{"formula": "CaTiOF₄", "sg": "P2₁/c, monoclinic", "xc": "r2SCAN", "enthalpy of formation [eV/atom]": -3.85}
{"formula": "Na₄In₂H", "sg": "Cmmm, orthorhombic", "xc": "r2SCAN+rVV10", "enthalpy of formation [eV/atom]": -0.18}
{"formula": "Pd₂InAl", "sg": "Fm3̄m, cubic", "xc": "PBEsol", "enthalpy of formation [eV/atom]": -0.66}
{"formula": "LiAuIn4", "sg": "P4/nbm", "xc": "r2SCAN", "enthalpy of formation [eV/atom]": -0.25}
{"formula": "KLi(N3)2", "sg": "I222", "xc": "r2SCAN", "enthalpy of formation [eV/atom]": -0.14}
{"formula": "chalcopyrite-type NaPN₂", "xc": "HSE06", "enthalpy of formation [eV/atom]": -0.70}
{"formula": "AlBrCl₄", "sg": "C2/c, monoclinic", "xc": "rev-vdW-DF2", "enthalpy of formation [eV/atom]": -1.16}
{"formula": "PdPt2Bi2Te2", "sg": "R3m", "xc": "r2SCAN+rVV10", "enthalpy of formation [eV/atom]": -0.29}
{"formula": "Lu3ScSb2", "sg": "P-4m2", "xc": "PBEsol", "enthalpy of formation [eV/atom]": -0.79}
{"formula": "KLaGe₄", "sg": "P3̄m1, trigonal", "xc": "r2SCAN", "enthalpy of formation [eV/atom]": -0.49}
{"formula": "Zr₂P₃S", "sg": "P4mm, tetragonal", "xc": "PBEsol", "enthalpy of formation [eV/atom]": -1.23}
{"formula": "Be(BF₄)F", "sg": "Cc, monoclinic", "xc": "r2SCAN+rVV10", "enthalpy of formation [eV/atom]": -3.22}
{"formula": "MgInPO4", "sg": "Pna21", "xc": "r2SCAN", "enthalpy of formation [eV/atom]": -2.33}
{"formula": "LiTh2N3", "sg": "P-3m1", "xc": "r2SCAN", "enthalpy of formation [eV/atom]": -1.47}
{"formula": "Ag3AuI4", "sg": "Pm-3m", "xc": "r2SCAN+rVV10", "enthalpy of formation [eV/atom]": -0.14}
{"formula": "CsCu₂O(OH)", "sg": "Cm, monoclinic", "xc": "r2SCAN+rVV10", "enthalpy of formation [eV/atom]": -0.91}
{"formula": "Rb2GeS3", "sg": "C2/m", "xc": "r2SCAN", "enthalpy of formation [eV/atom]": -1.01}
{"formula": "K₂AgBi", "sg": "Cmcm, orthorhombic", "xc": "HSE06", "enthalpy of formation [eV/atom]": -0.40}
{"formula": "TaMoS₄", "sg": "Pmma, orthorhombic", "xc": "rev-vdW-DF2", "enthalpy of formation [eV/atom]": -1.03}
{"formula": "NaInZrBr₆", "sg": "R3, rhombohedral", "xc": "vdW-DF-cx", "enthalpy of formation [eV/atom]": -1.29}
{"formula": "Zr₅Tc", "sg": "C2/m, monoclinic", "xc": "r2SCAN", "enthalpy of formation [eV/atom]": -0.13}
{"formula": "PbMgF₆", "sg": "R3̄, rhombohedral", "xc": "r2SCAN+rVV10", "enthalpy of formation [eV/atom]": -2.79}
{"formula": "PbGeS₃", "sg": "P2₁/c, monoclinic", "xc": "r2SCAN", "enthalpy of formation [eV/atom]": -0.53}
{"formula": "NaMo₃S₃", "sg": "P6₃/m, hexagonal", "xc": "r2SCAN+rVV10", "enthalpy of formation [eV/atom]": -0.85}
{"formula": "BeB₂S₄", "sg": "Pna2₁, orthorhombic", "xc": "r2SCAN", "enthalpy of formation [eV/atom]": -0.64}
{"formula": "Li₂MgIrSi", "sg": "R3m, rhombohedral", "xc": "r2SCAN", "enthalpy of formation [eV/atom]": -0.49}
{"formula": "SrCu₂Au₃", "sg": "P6/mmm, hexagonal", "xc": "PBEsol", "enthalpy of formation [eV/atom]": -0.35}
{"formula": "Zr₂TiZn₃", "sg": "R3̄m, rhombohedral", "xc": "r2SCAN", "enthalpy of formation [eV/atom]": -0.25}
{"formula": "cesium tribromide (CsBr₃)", "sg": "Pnma, orthorhombic", "experiment": "formation enthalpy = -432.6 kJ/mol (298.15 K, National Bureau of Standards evaluation of measurements)", "xc": "r2SCAN+rVV10", "enthalpy of formation [eV/atom]": -1.10}
{"formula": "CdInGa₃", "sg": "I4mm, tetragonal", "xc": "r2SCAN", "enthalpy of formation [eV/atom]": 0.07}
{"formula": "MgHg₂Cd₂Te₅", "sg": "I4̄m2, tetragonal", "xc": "r2SCAN", "enthalpy of formation [eV/atom]": -0.52}
{"formula": "Tl₂SnCl₄F₂", "sg": "C2/m, monoclinic", "xc": "r2SCAN+rVV10", "enthalpy of formation [eV/atom]": -1.69}